| formula | symmetry | case | theory | result | measured |
|---|---|---|---|---|---|
| monoclinic C24H14N2O2S2 | No. 14 | - | LDA | atomic volume 9.4 Å³/atom | volume = 10.27 Å³/atom (100 K, diffraction) |
| orthorhombic ZnBePb2Se4 | No. 47 | - | vdW-DF2 | atomic volume 27.8 Å³/atom | - |
| trigonal palladium ditelluride (PdTe2) | No. 164 | +0.75% shear strain between [0001] and [1-100] | AM05 | calculated band-gap energy 0.00 eV | unstrained PdTe2 (P-3m1): band gap = 0 eV (a metal, no gap) |
| rhombohedral TaHfVS6 | No. 146 | - | HSE06+D3(BJ) | net magnetic moment μ 0.22 Bohr magnetons per atom | - |